When Nb on the Ta site (next to 6 Te) in TaSTe [P-6m2] (dopant: Nb, 25%) is calculated with r2SCAN (remark: doubtful), the mean density of states in a window of roughly ±0.4 eV centred on E_F is 0.801 states/eV per atom. We ran PBE+D3(BJ) on a sheet of Ga2Te2ClI [P2/m] (3 layers) and found that its calculated VBM–CBM gap is 1.52 eV. Experimentally, GeS2 (I-42d) has a volume of 22.88 Å³/atom (diffraction). We ran PET-OMat-S (machine-learned potential) on tetragonal GeS2 [I-42d] and found that its volume per atom is 25.6 A^3/atom. We ran PBEsol on a neutral Sb vacancy defect (site 3 of 3) in Al6P2AsSb3 [Pmm2] (supercell of 48 atoms) and found that its average outward displacement of the defect's nearest neighbors is -0.322 angstrom and its maximum host-atom displacement Δr_max is 0.686 angstrom.